Computed values

According to r2SCAN+D3(BJ), InSiTe3 in No. 162 has a theoretical widest gap near the Fermi level of 0.739 eV and a theoretical gap between filled and empty levels of 0.739 eV.
When Sn3O4 (P21/c) is measured, the band gap is 2.61 eV (nanostructure, diffuse reflectance). According to HSE06 hybrid DFT, the point defect Cu_Sn (6-fold site) in Sn3O4 in No. 14 (1/12 substitution) (remark: doubtful: the moment doesn't fit the electron count, so bands are partly filled on this k-mesh) has a theoretical widest gap near the Fermi level of 0.994 eV, a theoretical gap between filled and empty levels of 0.000 eV, a net spin moment of the cell of 1.75 μB and a largest spin moment on one atom of 1.083 μB.
Measurements on undoped ZrSe3 (ZrSe3 type, P21/m) find an optical gap of 1.25 eV. According to GW (G0W0 from r2SCAN), the point defect Ni_Se (site 2 of 3) in ZrSe3 in No. 11 (1/24 substitution) has a theoretical widest gap near the Fermi level of 0.670 eV and a theoretical gap between filled and empty levels of 0.670 eV.
At the r2SCANh level, the point defect S_O (site 4 of 4) in SrCaTi2O6 in No. 26 (1/24 substitution) shows a theoretical widest gap near the Fermi level of 3.389 eV and a theoretical gap between filled and empty levels of 3.389 eV.
At the HSE06 hybrid DFT level, SnSi9 in No. 82 shows a theoretical widest gap near the Fermi level of 1.144 eV and a theoretical gap between filled and empty levels of 1.144 eV.
At the HSE06 hybrid DFT level, the point defect As_Sc in ScAlO3 perovskite (1/8 substitution) shows a theoretical widest gap near the Fermi level of 5.463 eV and a theoretical gap between filled and empty levels of 5.463 eV.
According to GGA-PBEsol, the point defect Ge_Sb (next to 1 Al, 1 Ga and 2 In) in InGaAlSb3 in No. 8 (1/18 substitution) has a theoretical widest gap near the Fermi level of 0.264 eV and a theoretical gap between filled and empty levels of 0.000 eV.
According to HSE06 hybrid DFT, the point defect V_O (q = 0) (site 3 of 4) in Mg7ZnO8 in No. 47 (32-atom simulation cell) has a theoretical widest gap near the Fermi level of 3.708 eV and a theoretical gap between filled and empty levels of 3.708 eV.
Experiment gives AgCuS (room-temperature orthorhombic (beta), Cmc21) a band gap of 0.9 eV (optical diffuse reflectance). According to M05-2X, AgCuS in No. 63 has a theoretical widest gap near the Fermi level of 3.697 eV and a theoretical gap between filled and empty levels of 3.697 eV.
At the HSE06 hybrid DFT level, the point defect Lu_Er in ErH2O2Cl in No. 11 (1/4 substitution) shows a theoretical widest gap near the Fermi level of 5.663 eV, a theoretical gap between filled and empty levels of 5.663 eV, a net spin moment of the cell of 9 μB and a largest spin moment on one atom of 2.960 μB.
At the HISS level, the point defect Br_O (site 4 of 4) in TiVO4 in No. 11 (1/16 substitution) (remark: doubtful) shows a theoretical widest gap near the Fermi level of 3.373 eV.
According to r2SCAN0, the point defect Mg_Si (q = 0) in MgAg2SiS4 in No. 121 (32-atom simulation cell) has a theoretical widest gap near the Fermi level of 2.234 eV, a theoretical gap between filled and empty levels of 0.000 eV and a largest spin moment on one atom of 0.179 μB.
At the DFT-LDA level, the point defect Si_P in GaAl4P4As in No. 82 (1/16 substitution) shows a theoretical widest gap near the Fermi level of 1.283 eV and a theoretical gap between filled and empty levels of 0.000 eV.
At the r2SCAN meta-GGA level, Cu2In2S3Te in No. 5 shows a theoretical widest gap near the Fermi level of 0.336 eV and a theoretical gap between filled and empty levels of 0.336 eV.
At the HSE06 hybrid DFT level, Tl3Cu3Ta2S8 in No. 1 shows a theoretical widest gap near the Fermi level of 2.885 eV and a theoretical gap between filled and empty levels of 2.885 eV.
According to DFT-LDA, Sb substituting for Ge (site 2 of 9) in Ge9Si5 in Cm (1 in 27) has a theoretical widest gap near the Fermi level of 0.318 eV and a theoretical gap between filled and empty levels of 0.000 eV.
In experiments on undoped Al2O3 (α (sapphire), R-3c), the band gap is 8.8 eV. At the DD-r2SCANH level, the point defect V_Al (q = 0) (site 5 of 6) in Al2O3 in No. 6 (30-atom simulation cell) (remark: doubtful) shows a theoretical widest gap near the Fermi level of 4.104 eV.
According to HSE06 hybrid DFT, the point defect Ga_Zn in NaZnP in No. 194 (1/8 substitution) (remark: doubtful: a missing or small moment may come from starting with too little spin, or none) has a theoretical widest gap near the Fermi level of 1.358 eV, a net spin moment of the cell of 0.000 μB and a largest spin moment on one atom of 0.000 μB.
According to HSE06 hybrid DFT, P substituting for O (site 6 of 8) in Ga3AlSiO8 in Cm (1 in 16) has a theoretical widest gap near the Fermi level of 1.668 eV, a theoretical gap between filled and empty levels of 1.668 eV, a net spin moment of the cell of 1 μB and a largest spin moment on one atom of 0.437 μB.
According to HSE06 hybrid DFT, Mg3Zn4O7 in C2/m has a theoretical widest gap near the Fermi level of 4.030 eV and a theoretical gap between filled and empty levels of 4.030 eV.
According to GGA-PBEsol, Ag2CdGeTe4 in I-4 has a theoretical widest gap near the Fermi level of 0.393 eV and a theoretical gap between filled and empty levels of 0.046 eV.
In experiments on CdZnSe2 (alloy, F-43m), the band gap is 2.1 eV (experimental value quoted from Adachi's 2009 compilation). At the HSE06 hybrid DFT level, CdZnSe2 in C2 shows a theoretical widest gap near the Fermi level of 1.863 eV and a theoretical gap between filled and empty levels of 1.863 eV.
At the GGA-PBEsol level, the point defect V_Mg (q = 0) (site 2 of 2) in Mg2CdO3 in No. 9 (36-atom simulation cell) shows a theoretical widest gap near the Fermi level of 1.520 eV and a theoretical gap between filled and empty levels of 0.000 eV.
At the HSE06 hybrid DFT level, a neutral Se-on-Pb antisite (next to 2 S and 4 Se) in MgPb5S2Se4 in P-1 (36-atom cell) shows a theoretical widest gap near the Fermi level of 0.867 eV and a theoretical gap between filled and empty levels of 0.867 eV.